Ga2O6U (P-31m) (temperature: 300) was studied in DFT (PBEsol), where its lattice thermal conductivity in its best direction at 300 K by the Boltzmann equation in PBEsol equals 13.39 W/(m K), its lattice thermal conductivity in its worst direction at 300 K by the Boltzmann equation in PBEsol equals 12.09 W/(m K), its ratio of the best direction's lattice thermal conductivity to the worst's at 300 K by the Boltzmann equation in PBEsol equals 1.11, its mean lattice thermal conductivity with one isotope of each element at 300 K by the Boltzmann equation in PBEsol equals 12.55 W/(m K), its mean width of the phonons, as a share of their frequency, at 300 K by the Boltzmann equation in PBEsol equals 2.1 % and its free path beyond which half of the heat is carried at 300 K by the Boltzmann equation in PBEsol equals 55.7 nm.
As measured, AlO4Ta (C2/m) has a thermal conductivity of 3.9 W/(m K) (polycrystal, 94.5% dense, 298 K, laser flash with DSC heat capacity). Within DFT (PBEsol), alumotantite (AlO4Ta) (temperature: 300, grain: 10) is found to have a lattice thermal conductivity in its best direction at 300 K by the Boltzmann equation in PBEsol of 12.99 W/(m K), a mean lattice thermal conductivity with one isotope of each element at 300 K by the Boltzmann equation in PBEsol of 10.60 W/(m K), a share of the heat-carrying phonons' scattering that is by four-phonon collisions at 300 K by the Boltzmann equation in PBEsol of 4 %, a free path beyond which half of the heat is carried at 300 K by the Boltzmann equation in PBEsol of 47.8 nm, a lattice thermal conductivity along a at 300 K by the Boltzmann equation in PBEsol of 12.99 W/(m K) and a lattice thermal conductivity along b at 300 K by the Boltzmann equation in PBEsol of 6.65 W/(m K).